NiAl4 [R-3m, no. 166] / EAM (force field) (remark: doubtful: it relaxed to a cell whose proportions differ from the given one's by over 8%) / volume 15.6 Å³/atom
GaAlP2 [P3m1, no. 156], -2% uniaxial deformation along [11-20] / DFT-PBEsol / lattice constant a 3.847 Å / lattice constant c 6.353 Å / density 3.280 g/cm³ / mean distance to the nearest neighbour 2.346 Å / shortest distance from Ga to its first shell of neighbours 2.345 Å / longest distance from Ga to its first shell of neighbours 2.362 Å
spinel Y2CdS4 [Fd-3m, no. 227] / r2SCAN+D3(BJ) / hole mass (harmonic mean over directions) 0.567 m_e
CSi7 [I-42m] / DFT-PBE / transverse speed of sound in a polycrystal 5.516 km/s / elastic Debye temperature 701.2 K
CoPt3Si8 [R-3m] / PET-OMat-S (machine-learned potential) (remark: without LO-TO splitting) / highest zone-center phonon 379 cm-1
Al2Cu [I4/mmm, no. 139], 6 GPa / DFT-PBEsol / change in volume -4.985 %
NbTi3Si3Ge [Pm] / DFT-PBEsol / lowest optical phonon at the zone centre (negative if imaginary) 53.83 cm⁻¹
GaAl2F9 [P4/mmm, no. 123] / SevenNet-l3i5 (machine-learned potential) / elastic constant C44 46.79 GPa / Poisson's ratio (Hill average) 0.257 / longitudinal speed of sound in a polycrystal 8.117 km/s / transverse speed of sound in a polycrystal 4.641 km/s / elastic Debye temperature 658.8 K
Cd2TeS [Cm, no. 8] / DFT (LDA) / volume 28.6 Å³/atom
half-Heusler TiPtSn [F-43m, no. 216], (001) in-plane biaxial strain of -3% / DFT-PBEsol / energy relative to the unstrained cell 23.40 meV/atom / mean in-plane stress, positive in tension -6.400 GPa
GaLuO3 [Imm2, no. 44] / RPBE (remark: doubtful: it includes the strain energy of another functional's geometry) / formation energy -2.30 eV/atom
Ga2NSb [R3m, no. 160] / DFT-PBE / formation energy 0.20 eV/atom
Ge4SSeTe2 [Pm] / rev-vdW-DF2 / calculated band gap 0.30 eV
BiTiO3 [Pm-3m, no. 221] / SevenNet-l3i5 (machine-learned potential) / volume 12.3 Å³/atom
Fe3TlS3 [P6_3/m, no. 176] / PET-OMat-S (machine-learned potential) / formation energy -0.37 eV/atom
Al4SiO8 [C2/m, no. 12], 1.5 GPa / DFT-PBEsol / electron effective mass 0.40 m_e
LiPSe2 [C2/m, no. 12] / MACE-MPA-0 (machine-learned potential) / volume 23.4 Å³/atom
Ge3Sn3N8 [P-6, no. 174] / DFT-PBE (remark: without LO-TO splitting) / highest zone-center phonon 818 cm-1
TiO2 [P3221] / DFT-HSE06 / calculated smallest direct gap 5.085 eV [experimental value: TiO2 (anatase, I41/amd): smallest direct gap 3.5 eV]
HgBe3S2Se2 [Pmm2, no. 25], +2% equibiaxial strain in (010), other strain components zero / HSE06@PBE / calculated smallest direct gap 2.343 eV
LaHfFe4Si4 [C2/m, no. 12] / SevenNet-0 (machine-learned potential) (remark: without LO-TO splitting) / highest zone-center phonon 430 cm-1
scheelite-type NaO4I, (001) in-plane biaxial strain of +3% / PET-OMAD-S+D3(BJ) (machine-learned potential) / volume 14.3 Å³/atom [experimental value: unstrained NaO4I (I41/a): volume 14.18 Å³/atom (diffraction)]
AgAuSc2O4 [P-6m2, no. 187], same cell size and shape as AgAuIn2O4 / DFT-HSE06 / calculated band gap 2.52 eV
MnCdB4H16 [Cmm2] / DFT-HSE06 / magnetic moment 0.23 μB/atom